First-principles data

Calculations on Ru₂NiAl₂ intermetallic (I4mm) (-1.2% [001] uniaxial strain) with r²SCAN yield a volume of 12.8 Å³/atom.
Calculations on corundum-type V2O3 (R-3c) (+1% biaxial strain in the (11-20) plane) with LDA (remark: doubtful) yield a volume of 9.2 Å³/atom. In the lab, unstrained V2O3 (R-3c) shows a volume of 9.91 Å³/atom (diffraction).
With GGA-PBEsol, we obtain for Fe₃Co₂Al₃ intermetallic (R3m) (3 GPa) a volume of 11.0 Å³/atom.
Calculations on TiGa2F8 (C2/m) with GGA-PBEsol yield a volume of 13.5 Å³/atom.
With r2SCAN+rVV10, we obtain for CsCl-type PdAl (+0.5% [111] uniaxial strain) a volume of 14.1 Å³/atom.
Calculations on Ta2Nb2VN5 (P-6m2) (+1.5% biaxial strain in the (0001) plane) with PET-OMAD-S (machine-learned potential) yield a volume of 10.5 Å³/atom.
With GGA-PBEsol, we obtain for lanthanum nickel oxide (LaNiO₃) (Imma) (-4.5% (001) biaxial strain) a volume of 10.4 Å³/atom. Measurements on unstrained LaNiO3 (R-3c) find a volume of 11.25 Å³/atom (diffraction).
Calculations on lead cadmium tin sulfide (PbCdSnS₃) (P3m1) with MS0 yield a volume of 23.8 Å³/atom.